{"formula": "CrSBr", "sg": "Pmmn, orthorhombic", "case": "2D slab, 2L", "xc": "HSE06", "CBM depth below vacuum [eV]": 5.09}
{"formula": "rutile-type VF2(0 0 1)", "case": "film thickness 6.6 Å", "xc": "PBE", "average nearest-neighbor distance [Å]": 2.027, "slab thickness between the outermost nuclei [Å]": 4.836, "smallest interatomic separation [Å]": 2.017}
{"formula": "CoRuSi4", "sg": "P4/mmm, tetragonal", "xc": "PET-OMat-S (machine-learned potential)", "V/N [Å³/atom]": 14.1}
{"formula": "In2GaAlP4", "sg": "P3m1", "case": "(11-20) surface, 4.0 Å film", "xc": "HSE06@PBE", "calculated energy gap [eV]": 2.75, "experiment": "bulk Al0.25Ga0.25In0.5P (alloy, F-43m): band gap 2.25 eV (disordered alloy, at direct-indirect crossover composition)"}
{"formula": "HfTi3N4(0 1 0)", "sg": "C2/m, monoclinic", "case": "film thickness 7.6 Å", "xc": "r2SCAN", "remark": "doubtful: it includes the strain energy of another functional's geometry", "specific surface energy [J m-2]": 2.99}
{"formula": "MnCoPdNi", "sg": "Pmmm, orthorhombic", "xc": "r2SCAN", "average DOS within approximately ±0.4 eV of the Fermi level [states/eV per atom]": 0.593, "spin polarization near the Fermi level [%]": -50.66, "highest spin magnetic moment among all atomic sites [Bohr magnetons]": 3.787}
{"formula": "ferroelectric LiNbO3", "sg": "R3c", "case": "(11-20) surface, 7.7 Å film", "xc": "PBEsol", "CBM depth below vacuum [eV]": 4.31, "experiment": "LiNbO3 (R3c): electron affinity 1.5 eV"}
{"formula": "ScVMnCo(1 1 0)", "sg": "P4mm, tetragonal", "case": "film thickness 4.1 Å", "xc": "AM05", "remark": "doubtful", "average DOS within approximately ±0.2 eV of the Fermi level [states/eV per atom]": 1.015}
{"formula": "monoclinic NiWO4", "xc": "r2SCAN", "net magnetic moment μ [μB per atom]": 0.33}
{"formula": "W2Se3Te", "sg": "C2/m, monoclinic", "xc": "r2SCAN+D3(BJ)", "remark": "doubtful", "me* [m_e]": 0.55}
{"formula": "Sb4SeTe5", "sg": "C2/m, monoclinic", "case": "2D slab, 1-layer-thick film", "xc": "rev-vdW-DF2", "average nearest-neighbor distance [Å]": 3.013, "z_max − z_min of the atomic positions [Å]": 7.450, "length of lattice vector a [Å]": 4.234, "b-axis lattice constant [Å]": 7.335}
{"formula": "GaAlAs2(11-20)", "sg": "P3m1, trigonal", "case": "film thickness 4.0 Å", "xc": "HSE06", "ionization potential [eV]": 6.09}
{"formula": "Re2RuB2", "sg": "P4/mbm, tetragonal", "case": "W_Re defect, x_W = 25%", "xc": "AM05", "average DOS within approximately ±0.4 eV of the Fermi level [states/eV per atom]": 0.545}
{"formula": "W3Pd3SiGe2", "sg": "P-6, hexagonal", "xc": "r2SCAN", "remark": "doubtful: it includes the strain energy of another functional's geometry", "formation energy per atom [eV atom⁻¹]": 0.04}
{"formula": "defect stannite ZnGa2S4(1 0 1)", "case": "film thickness 9.3 Å", "xc": "HSE06@PBE", "ionization potential [eV]": 7.08}
{"formula": "InAl2Sb3(0 1 0)", "sg": "Imm2, orthorhombic", "case": "film thickness 13.5 Å", "xc": "HSE06@PBE", "ionization potential [eV]": 5.00}
{"formula": "RbBSe3(0 0 1)", "sg": "P2_1/c, monoclinic", "case": "film thickness 8.9 Å", "xc": "r2SCAN", "specific surface energy [J m-2]": 0.25}
{"formula": "B1 YSb", "case": "neutral Li_i defect, Y-rich environment, 32 atoms per supercell", "xc": "PBEsol", "formation energy [eV]": 0.05}
{"formula": "Tl3SbS3", "sg": "R3m, rhombohedral", "case": "neutral V_Sb defect, 28 atoms per supercell, pure elements as reference", "xc": "PBE", "remark": "doubtful: it includes the strain energy of another functional's geometry", "formation energy [eV]": 3.08}
{"formula": "Zr3C2(0001)", "sg": "R-3c, rhombohedral", "case": "film thickness 5.4 Å", "xc": "PBEsol", "work function [eV]": 4.18}
{"formula": "zinc-blende CdTe", "sg": "F-43m", "xc": "PBEsol", "K0 [GPa]": 41, "experiment": "bulk modulus 42 GPa (zincblende, powder, high-pressure XRD)"}
{"formula": "IrCo2(11-20)", "sg": "P-3m1, trigonal", "case": "film thickness 6.6 Å", "xc": "PBE", "net magnetic moment μ [μB per atom]": 1.32}
{"formula": "1T-TiSe2", "sg": "P-3m1", "case": "neutral Se interstitial, 27-atom cell", "xc": "PBE+D3(BJ)", "max. displacement of host atoms [Å]": 0.380}
{"formula": "IrO2", "sg": "P42/mnm", "case": "(100) surface, 4.5 Å film", "xc": "PBEsol", "average nearest-neighbor distance [Å]": 1.950, "slab thickness between the outermost nuclei [Å]": 4.056, "smallest interatomic separation [Å]": 1.948}
{"formula": "AgO(1 0 1)", "sg": "P4_2/mmc, tetragonal", "case": "film thickness 11.1 Å", "xc": "SevenNet-l3i5 (machine-learned potential)", "specific surface energy [J m-2]": 0.36}
{"formula": "InGa2Al2Sb5(11-20)", "sg": "R3m, rhombohedral", "case": "film thickness 8.8 Å", "xc": "r2SCAN0+D4", "ionization potential [eV]": 5.49}
{"formula": "β-Sn3N4", "sg": "P63/m", "case": "(0001) surface, 6.9 Å film", "xc": "PBEsol", "ionization potential [eV]": 5.86, "experiment": "Sn3N4 (Fd-3m): ionisation energy 5.9 eV (film)"}
{"formula": "Al4P2AsSb", "sg": "Cm, monoclinic", "xc": "HSE06", "calculated energy gap [eV]": 1.49}
{"formula": "C", "sg": "Fd-3m", "case": "(110) surface, 5.1 Å film, hydrogen-capped", "xc": "PBE0@PBE", "calculated energy gap [eV]": 3.87, "experiment": "bulk C (diamond, Fd-3m): band gap 5.5 eV"}
{"formula": "hcp Al(10-10)", "sg": "P6_3/mmc, hexagonal", "case": "film thickness 9.9 Å", "xc": "PBE", "specific surface energy [J m-2]": 0.83, "experiment": "Al (Fm-3m): mean surface energy 1.14 J/m² (in ultra high vacuum or helium)"}
{"formula": "Li2TaNbO6", "sg": "R3", "case": "Zr substituting for Ta, 1 in 4", "xc": "r2SCAN", "net spin magnetisation per cell [Bohr magnetons]": 1, "highest spin magnetic moment among all atomic sites [Bohr magnetons]": 0.124}
{"formula": "Ga2TeSe", "sg": "R3m, rhombohedral", "case": "2D slab, 4L", "xc": "HSE06@PBE", "remark": "doubtful", "ionization potential [eV]": 5.60}